Calculations on InPbN (P4/nmm, No. 129) with HSE06 yield a lowest Γ-point phonon frequency excluding acoustic modes (imaginary reported as negative) of -212.7 cm-1. With r2SCAN, we obtain for Ba4BiSbO8 (Cmmm) a lowest Γ-point phonon frequency excluding acoustic modes (imaginary reported as negative) of -84.58 cm-1, a one-third of the trace of the high-frequency dielectric tensor of 4.448 and an isotropically averaged refractive index n(λ → ∞) of 2.109. With PBEsol, we obtain for Al₂GaN₃ (P-3m1, No. 164) (at a pressure of 12 GPa) a lowest Γ-point phonon frequency excluding acoustic modes (imaginary reported as negative) of 187.3 cm-1, a mean phonon thermal conductivity κ_ph at a temperature of 300 K of 30.97 W m-1 K-1, a phonon thermal conductivity perpendicular to the c-axis at room temperature of 33.16 W m-1 K-1, a κ_L,c(300 K) of 26.58 W m-1 K-1 and an average κ_L at room temperature (isotopically pure) of 31.25 W m-1 K-1. Calculations on InCaGeH (P3m1, No. 156) with vdW-DF3-opt2 yield a lowest Γ-point phonon frequency excluding acoustic modes (imaginary reported as negative) of 126.3 cm-1. With PBEsol, we obtain for AlHgTeI (P3m1, No. 156) (remark: doubtful: it relaxed to a cell whose proportions differ from the given one's by over 8%) a lowest Γ-point phonon frequency excluding acoustic modes (imaginary reported as negative) of 22.82 cm-1, a one-third of the trace of the high-frequency dielectric tensor of 6.691 and an isotropically averaged refractive index n(λ → ∞) of 2.587. With r2SCAN, we obtain for CsBrF₆ (R-3m, No. 166) (+0.75% isotropic strain within the (11-20) plane) a lowest Γ-point phonon frequency excluding acoustic modes (imaginary reported as negative) of 37.62 cm-1. With r2SCAN, we obtain for AgCuV2O4 (P-6m2) (remark: doubtful) a lowest Γ-point phonon frequency excluding acoustic modes (imaginary reported as negative) of -142.6 cm-1. With MACE-MPA-0 (machine-learned potential), we obtain for PtSrP (P-6m2, No. 187) a lowest Γ-point phonon frequency excluding acoustic modes (imaginary reported as negative) of 97.86 cm-1. Calculations on BBr3 (P63/m) with vdW-DF-cx yield a lowest Γ-point phonon frequency excluding acoustic modes (imaginary reported as negative) of 37.70 cm-1. With MACE-MPA-0 (machine-learned potential), we obtain for ZnCo₂ZrHf (Imm2, No. 44) (+2.25% [010] uniaxial strain) a lowest Γ-point phonon frequency excluding acoustic modes (imaginary reported as negative) of 102.2 cm-1. Calculations on Zn₅CdS₄Se₂ (P3m1, No. 156) with MACE-MPA-0+D3(BJ) (machine-learned potential) yield a lowest Γ-point phonon frequency excluding acoustic modes (imaginary reported as negative) of 28.33 cm-1. Calculations on Hf2Mn3Ga (R-3m) (+1% biaxial strain in the (0001) plane) with PBEsol yield a lowest Γ-point phonon frequency excluding acoustic modes (imaginary reported as negative) of 102.3 cm-1. With r2SCAN, we obtain for GeSi4 (I-4m2) (at 1 GPa) a lowest Γ-point phonon frequency excluding acoustic modes (imaginary reported as negative) of 89.07 cm-1. With PBEsol, we obtain for Ga₂ZnSeSTe₂ (P1, No. 1) (-1% isotropic strain within the (100) plane) a lowest Γ-point phonon frequency excluding acoustic modes (imaginary reported as negative) of 66.60 cm-1. Calculations on InSrN (P4/nmm, No. 129) with PET-MAD-S 1.6 (machine-learned potential) yield a lowest Γ-point phonon frequency excluding acoustic modes (imaginary reported as negative) of 85.34 cm-1. Calculations on Ca₄AsTe₂Cl (I4/mmm, No. 139) with PBEsol yield a lowest Γ-point phonon frequency excluding acoustic modes (imaginary reported as negative) of 42.82 cm-1, a one-third of the trace of the high-frequency dielectric tensor of 6.538 and an isotropically averaged refractive index n(λ → ∞) of 2.557. With PET-OMat-S+D3(BJ) (machine-learned potential), we obtain for C₂F₆O₃ (P-1, No. 2) (at a pressure of 1.5 GPa) a lowest Γ-point phonon frequency excluding acoustic modes (imaginary reported as negative) of 41.22 cm-1. Calculations on ordered Cd₀.₂Mg₀.₈S₀.₈Se₀.₂ (I-4m2, No. 119) (-4.5% isotropic strain within the (110) plane) with r2SCAN+D4 yield a lowest Γ-point phonon frequency excluding acoustic modes (imaginary reported as negative) of 50.54 cm-1, a one-third of the trace of the high-frequency dielectric tensor of 4.216 and an isotropically averaged refractive index n(λ → ∞) of 2.053. Calculations on Al₂NiTi (Cmcm, No. 63) with PET-OMat-S (machine-learned potential) yield a lowest Γ-point phonon frequency excluding acoustic modes (imaginary reported as negative) of 139.2 cm-1. Calculations on Cd2HgSeTe2 (C2) with PET-OMAD-S (machine-learned potential) yield a lowest Γ-point phonon frequency excluding acoustic modes (imaginary reported as negative) of 24.78 cm-1, a mean phonon thermal conductivity κ_ph at a temperature of 300 K of 0.485 W m-1 K-1 and an average κ_L at room temperature (isotopically pure) of 0.486 W m-1 K-1. With r2SCAN+D4, we obtain for GaInZnS₄ (I-4, No. 82) a lowest Γ-point phonon frequency excluding acoustic modes (imaginary reported as negative) of 91.50 cm-1, a one-third of the trace of the high-frequency dielectric tensor of 5.584, an isotropically averaged refractive index n(λ → ∞) of 2.363 and a linear birefringence (e-ray index minus o-ray index) of -0.030. Calculations on Pb₅SnS₆ (P-31m, No. 162) with PET-OMat-S (machine-learned potential) yield a lowest Γ-point phonon frequency excluding acoustic modes (imaginary reported as negative) of -86.26 cm-1. Calculations on Zn₂NiRh (P4/mmm, No. 123) with r2SCAN yield a lowest Γ-point phonon frequency excluding acoustic modes (imaginary reported as negative) of 87.80 cm-1. With HSE06, we obtain for AlGeTe2 (R-3m) (on the lattice of InGeTe2) a lowest Γ-point phonon frequency excluding acoustic modes (imaginary reported as negative) of -72.39 cm-1. With HSE06, we obtain for ZnAu₃ (P-6m2, No. 187) a lowest Γ-point phonon frequency excluding acoustic modes (imaginary reported as negative) of 36.61 cm-1. Calculations on BaSe2S (P-421m) (-1% uniaxial strain along [100]) with HISS yield a lowest Γ-point phonon frequency excluding acoustic modes (imaginary reported as negative) of 64.38 cm-1. Calculations on TlTeH (P-1) (-0.8% biaxial strain in the (100) plane) with rVV10 yield a lowest Γ-point phonon frequency excluding acoustic modes (imaginary reported as negative) of 20.39 cm-1. In experiments on CoPdO2 (R-3m), the resistivity is 2.6 μΩ cm (delafossite, in the basal plane, 300 K, transport) and the resistivity is 1070 μΩ cm (single crystal, along c, 300 K). With r2SCAN, we obtain for delafossite CoPdO₂ a lowest Γ-point phonon frequency excluding acoustic modes (imaginary reported as negative) of 162.2 cm-1, an e-ph resistivity at room temperature (I ∥ ab) of 3.245 uOhm cm, a phonon contribution to the c-axis resistivity at room temperature of 958.5 uOhm cm, a dimensionless electron–phonon coupling λ_el-ph of 0.061 and a 300 K electron mean free path of 49.04 nm. With r2SCAN, we obtain for In4PN2Sb (Pm) a lowest Γ-point phonon frequency excluding acoustic modes (imaginary reported as negative) of 46.20 cm-1. In the lab, AlN (P63mc) shows a thermal conductivity of 260 W/(m K) (substrate ceramic), a thermal conductivity of 170 W/(m K) (manufacturer's data) and a thermal conductivity of 180 W/(m K) (substrate ceramic). With PET-OMat-S (machine-learned potential), we obtain for wurtzite AlN (P63mc) a lowest Γ-point phonon frequency excluding acoustic modes (imaginary reported as negative) of 232.4 cm-1, a mean phonon thermal conductivity κ_ph at a temperature of 300 K of 275.3 W m-1 K-1, a phonon thermal conductivity perpendicular to the c-axis at room temperature of 283.0 W m-1 K-1, a κ_L,c(300 K) of 259.9 W m-1 K-1 and an average κ_L at room temperature (isotopically pure) of 275.6 W m-1 K-1. With LDA, we obtain for K₆O₂S (P-31m, No. 162) (at a pressure of 1.5 GPa) a lowest Γ-point phonon frequency excluding acoustic modes (imaginary reported as negative) of -39.49 cm-1. With PET-OMat-S (machine-learned potential), we obtain for Mg₂CaP₂ (P-3m1, No. 164) (-1.2% [0001] uniaxial strain) a lowest Γ-point phonon frequency excluding acoustic modes (imaginary reported as negative) of 161.0 cm-1, a mean phonon thermal conductivity κ_ph at a temperature of 300 K of 6.839 W m-1 K-1, a phonon thermal conductivity perpendicular to the c-axis at room temperature of 6.983 W m-1 K-1, a κ_L,c(300 K) of 6.550 W m-1 K-1 and an average κ_L at room temperature (isotopically pure) of 6.984 W m-1 K-1.